wittichenite (BiCu3S3): calculated and measured properties

### Band gap
| source | value | notes |
|---|---|---|
| an optimally tuned hybrid with spin-orbit coupling | 1.39 eV | calculated |
| PBE+D3 | 0.63 eV | calculated |
| RPBE | 0.85 eV | calculated |
| r2SCAN+D3 | 0.92 eV | calculated |
| AM05 | 0.65 eV | calculated |
| HLE17, on the r2SCAN structure | 1.27 eV | calculated |
| r2SCAN | 0.88 eV | calculated |
| GLLB-SC, on the r2SCAN structure | 2.16 eV | calculated |
| mBJ, on the r2SCAN structure | 1.03 eV | calculated |
| LAK | 1.05 eV | calculated |
| OFR2 | 0.76 eV | calculated |
| revPBE | 0.86 eV | calculated |
| HSE06 | 1.71 eV | calculated |
| PBE | 0.63 eV | calculated |
| measured | 1.4 eV | optical gap, direct forbidden Tauc fit, optical absorption |

### Formation energy
| source | value | notes |
|---|---|---|
| MACE-MPA-0 (machine-learned potential) | -0.221 eV/atom | calculated |
| SCAN | -0.237 eV/atom | calculated |
| r2SCAN | -0.289 eV/atom | calculated |
| r2SCAN, corrected for spin-orbit coupling | -0.259 eV/atom | calculated |
| HSE06 | -0.327 eV/atom | calculated |
| HSE06, corrected for spin-orbit coupling | -0.296 eV/atom | calculated |
| r2SCAN+D4 | -0.29 eV/atom | calculated |
| r2SCAN+D3 | -0.279 eV/atom | calculated |
| rVV10 | -0.238 eV/atom | calculated |
| optB88-vdW | -0.268 eV/atom | calculated |
| PBE | -0.214 eV/atom | calculated |
| r2SCAN-L | -0.283 eV/atom | calculated |
| PBE0 | -0.339 eV/atom | calculated |
| OFR2 | -0.245 eV/atom | calculated |
| measured | -209.9 kJ/mol, or -0.3108 eV/atom | formation enthalpy, powder, 298 K, EMF with solid electrolyte |

### Volume
| source | value | notes |
|---|---|---|
| vdW-DF3-opt2 | 18.59 Å³/atom | calculated |
| PBE | 19.78 Å³/atom | calculated |
| r2SCAN | 19.23 Å³/atom | calculated |
| RPBE | 21.45 Å³/atom | calculated |
| optB86b-vdW | 18.55 Å³/atom | calculated |
| r2SCAN+D4 | 18.68 Å³/atom | calculated |
| SCAN | 18.94 Å³/atom | calculated |
| HSE06 | 19.96 Å³/atom | calculated |
| BLYP | 22.57 Å³/atom | calculated |
| PET-OMAD-S+D3(BJ) (machine-learned potential) | 16.98 Å³/atom | calculated |
| r2SCAN-L | 19.38 Å³/atom | calculated |
| HSE06+D3 | 17.71 Å³/atom | calculated |
| r2SCAN+D3 | 18.45 Å³/atom | calculated |
| PBE0 | 19.91 Å³/atom | calculated |
| measured | 19.26 Å³/atom | diffraction |

### Density
| source | value | notes |
|---|---|---|
| PBE | 5.952 g/cm³ | calculated |
| r2SCAN | 6.12 g/cm³ | calculated |
| r2SCAN+rVV10 | 6.33 g/cm³ | calculated |
| measured | 6.19 g/cm³ | wittichenite |